MgZn2O3 (Cmc21) (-3% biaxial strain in the (001) plane) was studied in rigid-ion Morse (force field), where its mean atomic volume equals 11.5 Å³/atom.

Co3PdGeSi3 (R3) (-3.6% uniaxial strain along [0001]) was studied in DFT-r2SCAN, where its electronic DOS in a window of about ±0.2 eV centered on the Fermi energy equals 0.411 states/eV per atom.

Within mBJ, cubic potassium antimonide (No. 225) (pressure: 0.5 GPa) is found to have a computed bandgap of 2.24 eV. Experimentally, K3Sb (cubic, Fm-3m) has a band gap of 1.4 eV (p-type photocathode).

TiCo2Cu (P3m1) was studied in DFT-PBE, where its net spin moment equals 0.75 μB per atom.

CrNbS4 (P-6m2) (-2.4% biaxial strain in the (0001) plane) was studied in rVV10 (remark: doubtful), where its electronic DOS in a window of about ±0.2 eV centered on the Fermi energy equals 0.436 states/eV per atom, its total energy per atom referenced to zero strain equals 15.80 meV atom⁻¹ and its mean in-plane stress (negative in compression) equals -5.906 GPa.

body-centered tetragonal zinc oxide was studied in rigid-ion Morse (force field) (remark: doubtful: it includes the strain energy of another functional's geometry), where its energy relative to wurtzite equals 29.86 meV atom⁻¹.

Within PBE+D3(BJ), orthorhombic Ca2 Mg1 Pb2 Sr1 (No. 31) (remark: doubtful: it includes the strain energy of another functional's geometry) is found to have a heat of formation of -0.40 eV per atom.

Within MACE-MPA-0 (machine-learned potential), trigonal Mg2 P2 Sr1 (No. 164) is found to have a mean atomic volume of 23.0 Å³/atom.

orthorhombic As1 Nb1 P1 Ta1 (No. 25) (+0.8% [010] uniaxial strain) was studied in DFT-PBEsol, where its mean atomic volume equals 16.3 Å³/atom.

hexagonal Mo3 S8 W1 (No. 187) (biaxial ε∥ = -0.8%, (0001) plane) was studied in rVV10 (remark: without LO-TO splitting), where its highest optical phonon frequency at Γ equals 449 1/cm.

Within DFT-PBE, cubic lanthanum disilicate (No. 227) (-1.6% [001] uniaxial strain) is found to have a mean atomic volume of 11.5 Å³/atom. In experiments on unstrained La2Si2O7 (P-1), the volume is 13.17 Å³/atom (diffraction).

Within DFT (LDA), hexagonal Mo1 S4 Zr1 (No. 187) is found to have a heat of formation of -1.22 eV per atom.

rhombohedral Co1 P1 Se3 (No. 148) (pressure: 2 GPa) was studied in DFT (LDA), where its computed bandgap equals 0.00 eV.

Within DFT-r2SCAN, rhombohedral B1 In1 Sb2 (No. 160) is found to have an electronic DOS in a window of about ±0.2 eV centered on the Fermi energy of 0.154 states/eV per atom.

Within WC, alpha-tungsten trioxide (No. 129) (biaxial ε∥ = -0.8%, (001) plane) (remark: without LO-TO splitting) is found to have a highest optical phonon frequency at Γ of 1072 1/cm.

Within DFT-PBEsol, trigonal Al3 As1 P1 Sb1 (No. 156) is found to have a mean atomic volume of 24.1 Å³/atom.

Within DFT-PBEsol, a free-standing 2D crystal of Pb2 S1 Se1 (under an in-plane biaxial strain of +2%) (remark: doubtful) is found to have a directional harmonic mean hole mass ⟨1/mh*⟩⁻¹ of 0.211 mₑ.

Within DFT-PBE, cubic Al3 In1 (No. 221) (biaxial ε∥ = +1.5%, (111) plane) is found to have a lowest ω_opt(Γ) (< 0 if imaginary) of 61.68 1/cm.

Within LAK, cubic Ca2 O6 Ti1 Zr1 (No. 225) is found to have a computed lowest direct band-gap energy E_dir of 3.104 eV.

monoclinic Nb1 O8 Ta2 W1 (No. 12) (biaxial ε∥ = -1.2%, (001) plane) was studied in PET-OMat-S (machine-learned potential), where its total energy per atom referenced to zero strain equals 1.790 meV atom⁻¹ and its mean in-plane stress (negative in compression) equals -1.928 GPa.

Within DFT-PBEsol, NaSeH (Pbcm) is found to have an electron band mass of 0.26 mₑ.

SnSi3O8 (P3) (at 1.5 GPa) was studied in DFT-PBE, where its computed lowest direct band-gap energy E_dir equals 3.768 eV.

monoclinic zirconium titanate (No. 7) (biaxial ε∥ = -2.4%, (010) plane) was studied in DFT (LDA), where its directional harmonic mean hole mass ⟨1/mh*⟩⁻¹ equals 2.050 mₑ, its total energy per atom referenced to zero strain equals 12.78 meV atom⁻¹ and its mean in-plane stress (negative in compression) equals -7.834 GPa.

KCu3S2 (C2/m) was studied in PET-MAD-S 1.6 (machine-learned potential), where its mean atomic volume equals 17.8 Å³/atom. In experiments on it, the volume is 18.23 Å³/atom (diffraction).

Within GFN1-xTB (tight binding), monoclinic C1 Ge1 Si2 (No. 8) (-1.2% [100] uniaxial strain) is found to have an electronic DOS in a window of about ±0.4 eV centered on the Fermi energy of 0.109 states/eV per atom, a total energy per atom referenced to zero strain of 1.211 meV atom⁻¹ and a uniaxial stress σ (positive in tension) of -2.072 GPa.

1T-tin diselenide (-0.75% [0001] uniaxial strain) was studied in PBE+D3(BJ), where its lowest ω_opt(Γ) (< 0 if imaginary) equals 125.0 1/cm.

Within DFT-PBEsol, monoclinic Al5 Ga1 N3 P3 (No. 8) (biaxial ε∥ = -1%, (001) plane) is found to have an electron band mass of 0.27 mₑ.

TiCrB3 (Cmcm) was studied in SevenNet-0 (machine-learned potential), where its Hill shear modulus equals 90.96 GPa and its modulus of elasticity (Hill average) equals 240.6 GPa.

cubic Cr1 La2 Ni1 O6 (No. 225) was studied in DFT-r2SCAN, where its mean atomic volume equals 11.5 Å³/atom.

Within HSE06@PBE, Zn3STe2 (P3m1) is found to have a computed lowest direct band-gap energy E_dir of 1.234 eV.

Within DFT-PBEsol, Dy2IrNi (Fm-3m) (+0.5% uniaxial strain along [001]) is found to have a computed bandgap of 0.00 eV.

Within DFT (LDA), a free-standing 2D crystal of Cr3 Se4 (uniaxial Δa/a0 = +1%, with a the shortest lattice vector) is found to have an electron work function of 5.16 eV.